DFT results

Q: What does RPBE+U give for an isolated sheet of Br$_{3}$Cr$_{2}$I$_{3}$ (remark: doubtful)?
A: The IP is 6.37 eV.

Q: What does PW91 give for the (110) facet of N$_{2}$ScY [No. 123] (7.0 Å film)?
A: The IP is 3.14 eV.

Task: estimate the optB88-vdW result for the (110) facet of GaK$_{3}$P$_{2}$ [No. 15] (21.8 Å film).
Answer: IP 3.59 eV

Q: What does DFT-r2SCAN give for the (11$\bar{2}$0) facet of Pb$_{4}$S$_{3}$Se [No. 166] (10.7 Å film)?
A: The IP is 4.58 eV.

Task: estimate the DFT-r2SCAN result for the (010) facet of orthorhombic BaI$_{2}$ (8.2 Å film).
Answer: IP 6.96 eV

Q: What does DFT-PBEsol give for the (11$\bar{2}$0) facet of InSeTeY [No. 160] (8.4 Å film)?
A: The IP is 4.15 eV.

Q: What does DFT-PBE give for an isolated sheet of 1T-PtSe$_{2}$ [No. 164] (2 layers)?
A: The IP is 4.80 eV.

Task: estimate the DFT-PBE result for the (11$\bar{2}$0) facet of La$_{2}$O$_{2}$Se [No. 164] (8.1 Å film).
Answer: IP 4.00 eV

Task: estimate the DFT-HSE06 result for a slab cut parallel to the (11$\bar{2}$0) plane of AlSb (about 11 Å thick, with P for the outermost Sb).
Answer: IP 5.78 eV

Q: What does PBE+D3(BJ) give for the (11$\bar{2}$0) facet of GeMgN$_{2}$ [No. 156] (6.5 Å film)?
A: The IP is 4.86 eV.

Task: estimate the HSE06@PBE result for an isolated sheet of GaInTe$_{2}$ [No. 186] (3 layers) (remark: doubtful).
Answer: IP 5.03 eV

Task: estimate the DFT-PBEsol result for a neutral S vacancy in a sheet of AsSSbTe$_{2}$ (under +1.5% of biaxial strain in its plane, 35-atom cell) (remark: doubtful).
Answer: IP 5.09 eV

Q: What does WC give for the (11$\bar{2}$0) facet of BrClCuLi [No. 156] (7.8 Å film)?
A: The IP is 4.70 eV.

Task: estimate the HSE06@PBE result for the (010) surface of GaAl4P4As [Cm] (3.9 Å film).
Answer: IP 6.32 eV

Q: What does HSE06@PBE give for an isolated sheet of BiSbSeTe$_{2}$ [No. 12] (1 layer)?
A: The IP is 5.26 eV.

Q: What does HSE06@PBE give for an isolated sheet of P-AuBr (4 layers)?
A: The IP is 5.76 eV.

Q: What does SCAN give for neutral S on the Se site in a sheet of GeSSe (36-atom cell) (remark: doubtful)?
A: The IP is 6.40 eV.

Task: estimate the DFT (LDA) result for the (11$\bar{2}$0) facet of PbSnTe$_{2}$ [No. 166] (4.5 Å film).
Answer: IP 4.68 eV

Q: What does DFT-PBE give for the (11-20) surface of HgZnTe2 [R3m] (6.8 Å film)?
A: The IP is 5.13 eV.

Q: What does PBE+D2 give for the (110) surface of ZrSiO4 [F-43m] (11.7 Å film)?
A: The IP is 5.53 eV.

Task: estimate the DFT (LDA) result for the (110) facet of zircon-type AsO$_{4}$Sc [No. 141] (9.7 Å film).
Answer: IP 8.01 eV

Task: estimate the DFT (LDA) result for the (001) surface of Mg4ZnO5 [Immm] (7.4 Å film).
Answer: IP 4.83 eV

In the lab, Bi2Te3 (R-3m) shows an ionisation energy of 5.3 eV (photoemission threshold).
Q: What does DFT-PBE give for an isolated sheet of Bi$_{2}$Te$_{3}$ [No. 166] (2 layers)?
A: The IP is 4.92 eV.

Q: What does DFT-PBE give for a slab cut parallel to the (110) plane of InSb (about 9 Å thick)?
A: The IP is 4.58 eV.

Q: What does DFT-PBE give for a slab cut parallel to the (100) plane of Ga$_{2}$O$_{3}$ (about 12 Å thick)?
A: The IP is 6.95 eV.

Task: estimate the HSE06@PBE result for the (11$\bar{2}$0) facet of ClHNa$_{2}$ [No. 166] (7.4 Å film).
Answer: IP 5.58 eV

Task: estimate the HSE06@PBE result for an isolated sheet of Bi$_{2}$S$_{3}$Sb$_{2}$Te$_{3}$ [No. 8] (1 layer).
Answer: IP 5.43 eV

Q: What does DFT-PBEsol give for the (110) surface of chalcopyrite CdGeAs2 [I-42d] (4.2 Å film)?
A: The IP is 5.36 eV.

Task: estimate the WC result for the (100) facet of CrO$_{4}$Ti [No. 31] (4.4 Å film).
Answer: IP 5.06 eV

Experiment gives the (110) surface of GaP (F-43m) an ionisation energy of 6.01 eV ((110) face).
Task: estimate the DFT-HSE06 result for the (110) surface of zinc-blende GaP [F-43m] (7.8 Å film).
Answer: IP 5.83 eV

Task: estimate the DFT-PBE result for the (100) facet of Pb$_{4}$Se$_{5}$Sn [No. 139] (4.3 Å film).
Answer: IP 4.55 eV

In experiments on AlN (P63mc), the ionisation energy is 9.5 eV (air-exposed epitaxial film, unchanged after sputter and anneal, synchrotron ARUPS).
Q: What does HSE06@PBE give for the (10$\bar{1}$0) facet of AlN (8.1 Å film)?
A: The IP is 6.56 eV.